Simulation summary

- Al₇In₆ (space group #166): r2SCAN atomic volume 20.9 Å³ per atom
- CuFe₃Ni₆ (space group #11): r2SCAN atomic volume 11.1 Å³ per atom
- Ba₄CoCu₇O₂₄Sr₄ (space group #8): r2SCAN atomic volume 11.8 Å³ per atom
- Ti2MnAl (space group P4/mmm): r2SCAN atomic volume 14.5 Å³ per atom
- Ga2Te2S (space group Cc): r2SCAN+rVV10 atomic volume 27.3 Å³ per atom
- B₂CCo₂Gd (space group #139): r2SCAN atomic volume 10.9 Å³ per atom
- Ag₂S₂Se₂SnSr (space group #5): r2SCAN+rVV10 atomic volume 25.0 Å³ per atom
- Ag₂Cs₂PaTe₄ (space group #12): r2SCAN+rVV10 atomic volume 35.4 Å³ per atom
- Mg8NiIr2 (space group C2/m): r2SCAN atomic volume 17.4 Å³ per atom
- Ga₂Ir₃Zn (space group #123): r2SCAN atomic volume 13.7 Å³ per atom
- CuO₂₄P₆Ti₃V₂ (space group #1): r2SCAN+U atomic volume 12.1 Å³ per atom
- rubidium beryllium fluoroborate (RbBe₂(BO₃)F₂) (space group #167): r2SCAN atomic volume 12.5 Å³ per atom; vs measured: RbBe2(BO3)F2 (C2): volume 12.54 Å³/atom (diffraction)
- Al₂LaZn (space group #62): r2SCAN atomic volume 22.3 Å³ per atom
- Br₆K₄Mn (space group #167): r2SCAN+U+rVV10 atomic volume 31.7 Å³ per atom
- lead uranate (PbUO₄) (space group #15): r2SCAN atomic volume 16.2 Å³ per atom
- NaSeTl (space group #62): r2SCAN+rVV10 atomic volume 27.8 Å³ per atom
- Ba₆In₅Zn (space group #65): r2SCAN atomic volume 38.1 Å³ per atom
- Br₇Pa₃Te (space group #156): r2SCAN+rVV10 atomic volume 32.8 Å³ per atom
- KCaAcCl6 (space group P-31c): r2SCAN+rVV10 atomic volume 32.8 Å³ per atom
- Co₅Mn₆Ru (space group #71): r2SCAN atomic volume 11.8 Å³ per atom
- RbNpSn2Br8 (space group P2/m): r2SCAN+U atomic volume 38.1 Å³ per atom
- C15H14O5 (space group P21): r2SCAN+rVV10 atomic volume 9.7 Å³ per atom
- VPd6Cu5 (space group Cmmm): r2SCAN atomic volume 13.4 Å³ per atom
- La2AgGaSe5 (space group Cmc21): r2SCAN+rVV10 atomic volume 24.7 Å³ per atom
- CuLa₂RuZn (space group #11): r2SCAN atomic volume 22.7 Å³ per atom
- LiPd2Sn2 (space group P-3m1): r2SCAN atomic volume 18.8 Å³ per atom
- As₄CoIr₃La₂ (space group #115): r2SCAN atomic volume 18.6 Å³ per atom
- C3H12B5NO10 (space group P-1): r2SCAN+rVV10 atomic volume 8.6 Å³ per atom; vs measured: volume 9.06 Å³/atom (120 K, diffraction)
- CaNi₂O₉P₂ (space group #62): r2SCAN+U atomic volume 11.3 Å³ per atom
- Rh2Pt8Sb (space group C2/m): r2SCAN atomic volume 15.5 Å³ per atom
- Cu₈Rb₃Se₆ (space group #12): r2SCAN atomic volume 21.2 Å³ per atom; vs measured: volume 21.53 Å³/atom (diffraction)
- ScSn (space group #63): r2SCAN atomic volume 23.7 Å³ per atom